Within G0W0+BSE, tetragonal hafnium zirconium tin oxide HfZr2SnO8 (P-42m, tetragonal) is found to have a n(589 nm) with excitonic effects of 2.328.
Within r2SCAN+rVV10, a two-dimensional crystal of monoclinic chromium palladium oxide CrPd2O6 (C2/m, monoclinic) (2-layer) is found to have an average nearest-neighbor distance of 1.958 Å, a distance between the outermost atomic planes of 6.331 Å and an average spacing between neighboring layers of 4.342 Å.
trigonal magnesium cadmium zinc sulfide MgCd3Zn2S6 (P31m, trigonal) was studied in HSE06, where its calculated E_g (direct) equals 2.724 eV.
Phosphorus-site germanium (GeP) (site 2 of 5) in monoclinic In4Ga2P5As (Cm, monoclinic) (1 of 15 replaced) was studied in PBEsol, where its substitution energy equals 1.46 eV.
Within r2SCAN, sulfur-site arsenic (AsS) (2-fold site) in triclinic gold bismuth sulfide Au5BiS4 (P-1, triclinic) (1 of 12 replaced) is found to have a length of lattice vector a of 4.332 Å, a lattice parameter b of 7.763 Å, a c-axis lattice parameter of 7.695 Å, a mean dopant–neighbour distance over the 2 closest atoms of 2.399 Å and an atomic volume change ΔΩ/Ω_0 of 1.868 %.
Within r2SCAN, triclinic La-Ni-Au compound La3Ni2Au2 (P-1, triclinic) is found to have a N(E) within ~0.4 eV of E_F of 0.723 states/eV per atom.
rhombohedral Cs-Na-Tl-Bi compound CsNaTlBi (R3m, rhombohedral) was studied in PET-MAD-S 1.6 (machine-learned potential), where its atomic volume equals 40.8 Å³ per atom.
Within HSE06, magnesium-site manganese (MnMg) in trigonal magnesium ruthenium gallium boride Mg3Ru3Ga2B (P31m, trigonal) (1 of 9 replaced) is found to have a N(E) within ~0.4 eV of E_F of 0.306 states/eV per atom, a spin polarization near the Fermi level of 5.33 %, a net spin magnetization integrated over the cell of 4.51 μ_B and a largest local magnetic moment (spin contribution) of 4.068 μ_B.
monoclinic gallium germanide Ga8Ge (C2/m, monoclinic) was studied in PBEsol, where its length of lattice vector a equals 2.772 Å, its lattice parameter b equals 15.57 Å and its c-axis lattice parameter equals 7.549 Å.
Within PET-OMat-S (machine-learned potential), a neutral Sr vacancy in Sr2Au4ZnSi3 (P-4m2) (30-atom cell, from the pure elements) is found to have a formation energy of 3.17 eV.
The (10-11) surface of Sc4S (R-3m) (11.7 Å film) was studied in HSE06 (remark: doubtful: it includes the strain energy of another functional's geometry), where its surface energy per unit area equals 1.06 J m⁻².
Within r2SCAN+D3(BJ), a two-dimensional crystal of gamma′-GaSe (3-layer) is found to have a cleaving energy of 0.27 J m⁻².
Within PBEsol, Ta substituting for Zr in Ba2ZrPdO6 (Fm-3m) (1 in 4) (remark: doubtful) is found to have a net spin magnetization integrated over the cell of 0.106 μ_B and a largest local magnetic moment (spin contribution) of 0.022 μ_B.
tetragonal Mg-Tm-Sn compound MgTmSn (I4/mmm, tetragonal) was studied in PBEsol, where its N(E) within ~0.2 eV of E_F equals 3.758 states/eV per atom, its spin polarization near the Fermi level equals -86.14 % and its largest local magnetic moment (spin contribution) equals 1.366 μ_B. In experiments on MgTmSn (I4/mmm), the ordered moment is 6.73 μB (for Tm, 2 K, neutron powder diffraction).
tetragonal La2FeCoSn2N2 (P-4m2, tetragonal) was studied in MACE-MPA-0 (machine-learned potential), where its atomic volume equals 18.0 Å³ per atom.
Within LDA, monoclinic ordered Mg0.75Zn0.25Te (Cm, monoclinic) is found to have a m_h* (harmonic average over directions) of 0.364 m₀.
Within AM05, the (100) surface of TiRuAgAl (I-4m2) (7.5 Å film) (remark: doubtful: it includes the strain energy of another functional's geometry) is found to have a surface energy per unit area of 1.82 J m⁻².
a tetragonal Ba-Pt-Ga compound BaPt2Ga2(100) slab (P4/nmm, tetragonal) (4.4 Å thick film) was studied in HISS, where its calculated band gap equals 0.00 eV.
Within HSE06, aluminum-site tungsten (WAl) (site 2 of 2) in D022 NbAl3 (1 of 27 replaced) is found to have a N(E) within ~0.4 eV of E_F of 0.254 states/eV per atom.
Within PBEsol, a tetragonal lanthanum niobium manganese germanide LaNbMnGe2(100) slab (I-4m2, tetragonal) (4.0 Å thick film) is found to have a N(E) within ~0.2 eV of E_F of 0.875 states/eV per atom, a spin polarization near the Fermi level of -9.25 % and a largest local magnetic moment (spin contribution) of 2.206 μ_B.
Within PBEsol, a monoclinic Zn3SeTe2(010) slab (Cc, monoclinic) (12.6 Å thick film) is found to have a surface energy per unit area of 0.37 J m⁻².
A neutral aluminum-on-ruthenium antisite (AlRu) (site 2 of 2) in tetragonal Ru-Co-Al compound Ru2CoAl3 (P4/nmm, tetragonal) (24 atoms/cell) was studied in r2SCAN, where its N(E) within ~0.4 eV of E_F equals 0.305 states/eV per atom.
Within PBEsol, a tetragonal Ca-Sc-Ta-Ir compound CaScTaIr2(100) slab (I-4m2, tetragonal) (4.3 Å thick film) is found to have a work function φ of 3.44 eV.
Within r2SCAN+rVV10, a trigonal indium gallium aluminum nitride InGa3Al2N6(10-10) slab (P31m, trigonal) (4.8 Å thick film) is found to have a CBM depth below vacuum of 4.14 eV.